- AsBrW, two-dimensional crystal, biaxially strained in plane by +2%: rev-vdW-DF2 (remark: without LO-TO splitting) ω_max(Γ) 264 cm-1
- sinoite (N2OSi2), under biaxial strain of -1.6% in the (001) plane: DFT (r2SCAN) me* 0.46 mₑ
- Co2CuRu (Imm2), uniaxial strain ε = -3% along [010]: SevenNet-0 (machine-learned potential) E_strained − E_unstrained 5.647 meV per atom, axial stress under uniaxial loading (tensile positive) -5.215 GPa
- Cu7AuIn4 (P2/m), on the lattice of Ni7AuIn4: DFT (PBEsol) near-Fermi-level density of states (DOS, window half-width ≈ 0.4 eV) 0.218 states/eV per atom
- AlCu6Sn (Pmm2): PET-OMAD-S (machine-learned potential) cell volume per atom 12.9 Å3/atom
- BrCl2La (Pm), under uniaxial strain of +3% in the [100] direction, other dimensions fixed: DFT (PBEsol) E_strained − E_unstrained 3.336 meV per atom, axial stress under uniaxial loading (tensile positive) 1.269 GPa
- Cd2SeTe3Zn2 (R3m), under biaxial strain of -3.6% in the (0001) plane: MACE-MPA-0 (machine-learned potential) cell volume per atom 30.0 Å3/atom
- FePt (R-3m): DFT (PBEsol) net spin moment 1.57 μB/atom; vs measured: FePt (P4/mmm): saturation moment per atom = 1.7 μB (magnetization)